First-principles data

At the DFT (r2SCAN) level, rhombohedral AsFMo (space group R3m) (+2.25% axial strain along [1-100] at fixed cross-section) shows a calculated energy band gap of 1.25 eV.
According to r²SCAN+SOC, orthorhombic O5TiW (space group Pmn2_1) (pressure: 5 GPa) has a calculated minimum vertical band gap of 1.859 eV.
At the DFT (r2SCAN) level, tetragonal ILuS4Ti2 (space group P4/mmm) shows a density of states within about 0.2 eV of the Fermi energy of 0.457 states/eV per atom.
According to PBE+U, CaCoMnO4 (space group Pnma) has a cell length a of 9.150 Å, a b-axis length of 3.135 Å and a cell length c of 10.53 Å.
According to CHGNet 0.3.0 (machine-learned potential), hexagonal CrHf2N3 (space group P-6m2) (pressure: 4 GPa) has an average volume per atom of 10.8 A^3/atom.
According to PBE+D3(BJ), romarchite (tin monoxide) (+2.4% [001] uniaxial strain) has a lowest ω_opt(Γ) (< 0 if imaginary) of 109.8 1/cm.
According to DFT-PBEsol, LaLuO3 (space group P3m1) (+1.5% uniaxial strain along [11-20]) has a ⟨ε⊥⟩ of -0.642 %.
According to vdW-DF, rhombohedral Ni3O4Zn (space group R-3m) (-1% equibiaxial strain in (0001)) has a largest on-site spin moment of 1.327 μ_B.
At the MS2 level, monoclinic Al2Li3NiO6 (space group C2/m) (remark: doubtful: it includes the strain energy of another functional's geometry) shows a ΔHf of -2.35 eV per atom.
At the PBE+D3(BJ) level, monoclinic ordered AlP0.25As0.25Sb0.5 (space group Cm) (+2% equibiaxial strain in (100)) shows a harmonic average of the effective mass of holes over crystal directions of 0.209 mₑ, an E_strained − E_unstrained of 8.052 meV atom⁻¹ and an average in-plane normal stress (+ tensile, − compressive) of 2.573 GPa.
At the DFT (LDA) level, rhombohedral AsBrNaY (space group R3m) (-2% equibiaxial strain in (0001)) shows a strain perpendicular to the (0001) plane of 1.679 %.
At the SevenNet-l3i5 (machine-learned potential) level, monoclinic Al5In (space group C2/m) (+4.5% axial strain along [001] at fixed cross-section) shows an E_strained − E_unstrained of 9.917 meV atom⁻¹ and an applied uniaxial stress (σ > 0 for tension) of 3.472 GPa.
At the DFT (r2SCAN) level, hexagonal beryllium silicon nitride (space group P-6m2) shows a density of states within about 0.2 eV of the Fermi energy of 0.068 states/eV per atom.
According to DFT (r2SCAN), monoclinic ordered In0.5Ga0.25Al0.25N (space group Pm) (+2% axial strain along [010] at fixed cross-section) has a harmonic average of the effective mass of holes over crystal directions of 0.370 mₑ, an E_strained − E_unstrained of 4.063 meV atom⁻¹ and an applied uniaxial stress (σ > 0 for tension) of 5.111 GPa.
At the DFT-PBEsol level, tetragonal Co5Fe9Ni2 (space group P4/mmm) (-3.6% [100] uniaxial strain) shows a magnetic moment per atom of 2.11 μB/atom.
At the DFT (r2SCAN) level, a sheet of Bi3Ge2SbTe8 shows a CBM depth below vacuum of 4.13 eV.
At the DFT-PBEsol level, tetragonal Co5NiTi4 (space group P4/mmm) (+1% equibiaxial strain in (110)) shows a magnetic moment per atom of 0.09 μB/atom.
According to optB86b-vdW, tetragonal ordered Cd0.5Zn0.5O (space group P4mm) has a calculated energy band gap of 0.00 eV.
According to rigid-ion Morse (force field), monoclinic GeO6SiSn (space group P2) has an average volume per atom of 18.0 A^3/atom.
At the DFT-PBE level, tetragonal ordered Mo0.5W0.5O3 (space group P4mm) shows a ΔHf of -2.04 eV per atom.
At the PET-OMat-S (machine-learned potential) level, a sheet of silicon phosphide (biaxial strain ε∥ = -2%) shows an E_strained − E_unstrained of 8.364 meV atom⁻¹ and an avg. in-plane σ2D (tension > 0) of -2.317 N/m.
According to rev-vdW-DF2, monoclinic ordered MgSn0.5Ge0.5O2 (space group Cm) (-2% [100] uniaxial strain) has an E_strained − E_unstrained of 2.516 meV atom⁻¹ and an applied uniaxial stress (σ > 0 for tension) of -2.937 GPa.
According to PBE+D3(BJ), tetragonal ordered Cd0.5Hg0.5I2 (space group P-4m2) (-1.5% equibiaxial strain in (001)) has an average volume per atom of 39.9 A^3/atom.
According to DFT-PBEsol, orthorhombic AlCu (space group Cmmm) (in the unit cell of CoCu) has a density of states within about 0.2 eV of the Fermi energy of 0.238 states/eV per atom and an average vF of 9.423 10⁵ m/s.
According to DFT-PBE, orthorhombic Al2Mg (space group Cmcm) (in the unit cell of InAl2) has a density of states within about 0.2 eV of the Fermi energy of 0.422 states/eV per atom.
At the DFT-PBE level, In2GaAlO6 (space group P-6m2) (+0.8% uniaxial strain along [0001]) shows an E_strained − E_unstrained of 0.405 meV atom⁻¹ and an applied uniaxial stress (σ > 0 for tension) of 1.599 GPa.
At the PW91 level, α-germanium telluride shows a harmonic average of the effective mass of holes over crystal directions of 0.202 mₑ, a G_VRH of 23.76 GPa, an E_Hill of 57.59 GPa, an elastic modulus C11 of 87.93 GPa and an elastic modulus C12 of 18.19 GPa. In the lab, it shows a hole mass of 0.3 m_e (2e+20 carriers per cm³, density-of-states), a shear modulus of 23.4 GPa (ultrasonic pulse-echo time of flight) and a Young's modulus of 50.9 GPa (resonant ultrasound spectroscopy at room temperature).
At the PET-MAD-S 1.6 (machine-learned potential) level, rhombohedral BInP2 (space group R3m) (-1.2% equibiaxial strain in (0001)) shows an E_strained − E_unstrained of 2.605 meV atom⁻¹ and an average in-plane normal stress (+ tensile, − compressive) of -1.862 GPa.
According to DFT (LDA), tetragonal Cl12Cs4SnTi (space group P4/mmm) (pressure: 1 GPa) has an average volume per atom of 26.2 A^3/atom.
At the PBE+D3(BJ) level, tetragonal CaCl2H2K2 (space group P4/mmm) (remark: without LO-TO splitting) shows a highest optical phonon frequency at Γ of 1208 1/cm.
According to DFT-PBEsol, trigonal CNTa4 (space group P31m) has a ρ of 15.55 g/cm^3, an average distance from each atom to its closest neighbor of 2.153 Å, a cell length a of 5.318 Å and a cell length c of 9.809 Å.
According to WC, Ba2TiSnO6 (space group Fm-3m) has a calculated energy band gap of 2.98 eV.